MgNiO2 (P4/mmm) was studied in r²SCAN, where its magnetic moment per atom equals 0.0 μ_B/atom.

Within r²SCAN, rhombohedral Zr₃O₂ (R3̄c, #167) is found to have an E_surf for the lowest-energy termination of the most easily formed face of 1.66 J/m^2.

Within r²SCAN, Tl3AsO4 (P63) is found to have a clamped-ion permittivity ε_∞ computed with the r2SCAN functional of 4.76.

Within r²SCAN+DMFT at 600 K, monoclinic FeNbTe₃ (P2₁/m, #11) (double counting: following, kelvin: 600) is found to have a relative DMFT spectral weight of the magnetic ions at the poorer gap edge (taken as 0 for no gap or a gap set by a wide band) of 0.00 %.

Within r²SCAN, tetragonal ThOTe (P4/nmm, #129) is found to have a calculated E_gap of 1.1 eV. In experiments on it, the optical gap is 1.45 eV (at an unstated temperature, by optical absorption, on a single crystal).

A (114)-oriented surface of orthorhombic AcSn₅ (Immm, #71) was studied in r²SCAN, where its γ_surf equals 0.6 J/m^2.

Within r²SCAN, the (0001) surface of Y3Ni2In3 (P-62m) (no spin) is found to have a γ_surf of 1.3 J/m^2.

Within r²SCAN, dolomite-type CaSn(BO₃)₂ is found to have an electron polaron level below the CBM of 2.30 eV, a self-trapping energy E_ST for electrons of 0.68 eV and an electron self-trapping energy at a metal or metalloid site of 0.68 eV.

Within r²SCAN, wurtzite-stannite Cu₂HgGeS₄ is found to have a ρ of 5.51 g/cm^3, a decomposition energy ΔE_d (compound minus competing phases) of 1 meV atom⁻¹ and an atomisation energy per atom of 3.37 eV per atom. Measurements on it find a density of 5.526 g/cm³ (wurtz-stannite, 300 K, X-ray).

Within r²SCAN+rVV10, monoclinic Bi₃InTa₄O₁₆ (P2, #3) is found to have an electron effective mass of 2.10 m₀.

Within GGA-PBEsol, orthorhombic TiTa₁₄W (Cmmm, #65) is found to have a ρ of 16.46 g/cm^3, a decomposition energy ΔE_d (compound minus competing phases) of 13 meV atom⁻¹ and a Fermi-level density of states of 1.31 per eV per atom.

sylvanite AgAuTe₄ was studied in r²SCAN, where its heat of formation equals -0.1 eV per atom.

Within r²SCAN, Mn5Rh2 (C2/m) is found to have a ρ of 8.13 g/cm^3, a decomposition energy ΔE_d (compound minus competing phases) of 21 meV atom⁻¹, an atomisation energy per atom of 4.20 eV per atom and a Fermi-level density of states of 0.30 per eV per atom.

wurtzite-stannite Cu₂CdSiSe₄ was studied in r²SCAN+rVV10, where its mean atomic volume equals 22 Å³ per atom.

β-Mn-type Mo₃Al₂C was studied in LDA, where its mean atomic volume equals 13 Å³ per atom.

orthorhombic CaHf₄N₆ (Cmcm, #63) was studied in r²SCAN, where its heat of formation equals -1.9 eV per atom.

A (310)-oriented surface of tetragonal Co₄Rh (I4/m, #87) was studied in r²SCAN, where its workfunction equals 4.9 eV.

A (221)-oriented surface of tetragonal Zr₂TaGe₂ (P4/mbm, #127) was studied in r²SCAN+rVV10, where its γ_surf equals 2.3 J/m^2.

triclinic Al₉As₈N (P1, #1) was studied in r²SCAN, where its bulk modulus B_0 equals 82 GPa.

monoclinic GaSb₂₄As₇S₄₈ (Cm, #8) was studied in HSE, where its calculated E_gap equals 1.9 eV.

Within r²SCAN+rVV10, a (112̄0)-oriented surface of rhombohedral HgGa₄Sb₄Te (R3m, #160) is found to have a γ_surf of 0.6 J/m^2.

Ti5N2 (C2/c) was studied in r²SCAN, where its magnetic moment per atom equals 0.0 μ_B/atom.

A dilute Sb solute in Co6Ge2Si (Amm2) was studied in r²SCAN, where its Sb solution enthalpy equals 0.93 eV, its enthalpy of solution of Sb at saturation equals 1.12 eV and its volume change per Sb solute atom equals 6.8 Å³.

Within r²SCAN+rVV10, a (120)-oriented surface of orthorhombic ZnF₂ (Pbcn, #60) is found to have a γ_surf of 0.8 J/m^2.

Within HSE, monoclinic LiCd₂InS₄ (Cm, #8) is found to have a calculated E_gap of 2.4 eV.

PbFCl-type LaSF was studied in r²SCAN, where its ρ equals 5.50 g/cm^3, its decomposition energy ΔE_d (compound minus competing phases) equals -42 meV atom⁻¹ and its atomisation energy per atom equals 6.05 eV per atom. Experimentally, LaSF (P4/nmm) has a density of 5.581 g/cm³ (tetragonal PbFCl type, X-ray density).

Within r²SCAN+rVV10, a (010)-oriented surface of orthorhombic AgSn₂Te₃ (Immm, #71) is found to have a workfunction of 4.6 eV.

RbSr(CO3)F (P-6m2) was studied in r²SCAN, where its calculated E_gap equals 4.8 eV.

Within r²SCAN, ReSi7O16 (P1) is found to have an elastic shear modulus of 32 GPa and a Young's modulus (Y) of 63 GPa.

Within a search for hops corrected in HSE06 (with a learned potential, which alone relaxed some or all structures), rhombohedral AlAsO₃ (R3̄, #148) is found to have a copper interstitial migration energy along the most favorable pathway (HSE06) of 0.913 eV.

Within r²SCAN, a neutral O vacancy in monoclinic CoTeO₄ (P2₁/c, #14) is found to have a M_tot(with vacancy) − M_tot(pristine) of 0.00 μB.

triclinic Cu₂ZnSnTe₂Se₂ (P1, #1) was studied in r²SCAN, where its heat of formation equals -0.4 eV per atom.